First-principles data

compound & space group & case & method & remark & result & experimental value \\
\hline
LiBiCl$_{4}$ & - & two-dimensional crystal, +1.5% in-plane biaxial strain & PBE & - & ionization potential 7.57 eV & - \\
trigonal AlBCS & P3m1 & - & rVV10 & - & volume 12.3 Å³ per atom & - \\
hexagonal niobium monophosphide & P-6m2 & - & r2SCAN & doubtful: it includes the strain energy of another functional's geometry & energy relative to the I41md structure 7.95 meV/atom & - \\
rhombohedral zinc germanium dinitride & R3m & - & RPBE & - & formation energy 0.15 eV per atom & - \\
orthorhombic Ba$_{2}$ScTaO$_{6}$ & Amm2 & - & SevenNet-0 (machine-learned potential) & - & bulk modulus 115 GPa & - \\
GaAl2As3 & Cm & Cm order with 39% unlike pairs & PBE & - & mean electron effective mass 0.08 electron masses & - \\
tetragonal BST 50/50 & I4mm & shear strain of +5.4% between the [100] and [001] directions & PBEsol & doubtful: the cells may differ in a second way, such as a distortion that only some of them made, so their differences needn't come from the stated change & mean electron effective mass 0.68 electron masses & - \\
monoclinic LiAsSe$_{2}$ & C2/m & starting from the C2/m structure & PBEsol & - & bulk modulus 31 GPa & - \\
Ta$_{4}$SeO & - & two-dimensional crystal & SCAN & doubtful & work function 3.77 eV & - \\
tetragonal ordered Ti$_{0.25}$Zr$_{0.75}$O$_{2}$ & I4/mmm & - & HSE06 & - & computed smallest direct gap 3.316 eV & - \\
orthorhombic GeSiC & Imm2 & +2% (001) biaxial strain & LDA & - & computed band gap 0.00 eV & - \\
Hg2Sb2Te5 & P3m1 & P3m1 order with 29% unlike pairs & LDA & doubtful: it includes the strain energy of another functional's geometry & energy relative to the P-3m1 order with 29% unlike pairs 27.85 meV/atom & - \\
tetragonal In$_{3}$PAs$_{2}$ & I-4m2 & - & mBJ & - & mean electron effective mass 0.05 electron masses & - \\
trigonal ZrCrN$_{2}$ & P-3m1 & - & PBEsol & not the ground state & formation energy -0.99 eV per atom & - \\
tetragonal ordered ZnS$_{0.5}$Se$_{0.5}$ & P-4m2 & +2.4% (110) biaxial strain & revPBE+D3 & - & computed band gap 1.82 eV & - \\
cubic lead titanium oxide & - & - & BLYP & without LO-TO splitting & highest zone-center phonon frequency 453 cm⁻¹ & PbTiO3 (tetragonal perovskite, P4mm): highest zone-centre phonon 626.8 cm⁻¹ (ceramic, 300 K, unpolarised Raman) \\
Cu3PAs & Pmm2 & - & PBEsol & - & density of states within about 0.2 eV of the Fermi level 0.486 states/eV per atom & - \\
hexagonal tungsten silicide & P6$_{4}$22 & - & PBE & - & shear modulus (Hill average) 148.2 GPa; Young's modulus (Hill average) 363.2 GPa; elastic constant C11 423.5 GPa; elastic constant C12 78.88 GPa; elastic constant C13 142.3 GPa; elastic constant C33 412.6 GPa & WSi2 (I4/mmm): shear modulus 204 GPa, Young's modulus 467.9 GPa \\
CoCu & P-6m2 & +1.6% biaxial strain in the (10-10) plane & WC & - & density of states within about 0.2 eV of the Fermi level 1.014 states/eV per atom; mean Fermi velocity 3.232 10⁵ m/s; spin polarisation near the Fermi level -65.65 %; largest spin moment on one atom 1.662 μB & - \\
Heusler FeCo$_{2}$Ge & Fm-3m & - & PBEsol & - & density 9.080 g/cm³; mean distance to the nearest neighbour 2.446 Å; lattice constant a 5.648 Å; mean distance from the Fe site to its 8 nearest neighbours 2.446 Å & a = 5.743 Å (powder X-ray diffraction) \\
B2 CuZr & - & +1% (111) biaxial strain & PBE & - & density of states within about 0.2 eV of the Fermi level 1.423 states/eV per atom; mean Fermi velocity 2.866 10⁵ m/s; energy relative to the unstrained cell 1.910 meV/atom; mean in-plane stress, positive in tension 1.753 GPa & - \\
trigonal ScInSiS & P3m1 & - & RPBE & - & mean Fermi velocity 2.531 10⁵ m/s & - \\
trigonal Mo$_{2}$Ru$_{2}$CN$_{3}$ & P3m1 & - & PBE & - & volume 10.5 Å³ per atom & - \\
rhombohedral SbFeO$_{3}$ & R3m & - & r2SCAN & - & volume 13.0 Å³ per atom & - \\